Calculated properties

CrSiTeO7 (P1) was studied in r2SCAN+rVV10, where its volume equals 11.9 Å³/atom.
KFeBr3 (Pnma, no. 62) was studied in r2SCAN+U+rVV10, where its volume equals 27.2 Å³/atom.
Within r²SCAN, Mn4AlSnGe (P4/nmm, no. 129) is found to have a volume of 15.8 Å³/atom.
ScAlP (P3m1) was studied in r2SCAN+rVV10, where its volume equals 21.1 Å³/atom.
ScAuGe (F-43m, no. 216) was studied in SCAN, where its volume equals 19.7 Å³/atom. When ScAuGe (P63mc) is measured, the volume is 18.34 Å³/atom (diffraction).
Within r²SCAN, T′-Nd2CuO4 is found to have a volume of 13.7 Å³/atom. In experiments on Nd2CuO4 (I4/mmm), the volume is 13.45 Å³/atom (20 K, diffraction).
ZnBe4Te5 (P42/mmc, no. 131) was studied in r2SCAN+rVV10, where its volume equals 23.6 Å³/atom.
Lu2HgSiO6 (P-1) was studied in r2SCAN+rVV10, where its volume equals 12.8 Å³/atom.
Within r2SCAN+U, CrO (P42/mmc) is found to have a volume of 11.8 Å³/atom.
Within r²SCAN, Sr2NiGa5Si (Cmcm, no. 63) is found to have a volume of 20.3 Å³/atom.
Sr3Nb2As4 (C2/m, no. 12) was studied in r²SCAN, where its volume equals 26.2 Å³/atom.
Within r2SCAN+rVV10, Cu9Ge7Mo4Te20 (P-1, no. 2) (no spin) is found to have a volume of 25.8 Å³/atom.